First-principles data

1. monoclinic ordered Si0.5Ge0.125Sn0.375 [P2], +2.4% uniaxial strain along [001]: SOGGA volume 25.2 Å³/atom
2. Ba2CaGaO [P4/mmm]: r2SCAN+D4 volume 28.7 Å³/atom
3. cubic rubidium lithium yttrium chloride (Rb2LiYCl6) [Fm-3m]: GGA-PBEsol volume 26.8 Å³/atom
4. rock salt MgSe: r2SCAN+D4 volume 20.2 Å³/atom
5. thortveitite-type In2Si2O7, -1% uniaxial strain along [001]: r²SCAN volume 12.0 Å³/atom; vs expt.: unstrained In2Si2O7 (C2/m): volume 11.89 Å³/atom (300 K, diffraction)
6. rhombohedral B7P2Bi3Sb2 [R3m]: HSE volume 17.0 Å³/atom
7. Sc3Ru2Al [P4/mmm]: GGA-PBEsol volume 17.0 Å³/atom
8. tetragonal W-Ni-Cd compound WNi3Cd2 [P4/mmm]: SevenNet-0 (machine-learned potential) volume 14.5 Å³/atom
9. hexagonal rubidium phosphide (Rb3P) [P6/mmm]: GGA-PBEsol volume 52.9 Å³/atom
10. tetragonal CuAl3Sb2Te2 [P-4m2]: rev-vdW-DF2 volume 29.3 Å³/atom
11. tetragonal zirconium aluminum silicide (ZrAl2Si) [I4/mmm]: LDA volume 16.2 Å³/atom
12. C15 TaV2 [Fd-3m], -3% uniaxial strain along [110]: r²SCAN volume 14.8 Å³/atom; vs expt.: unstrained TaV2 (Fd-3m): volume 15.29 Å³/atom (diffraction)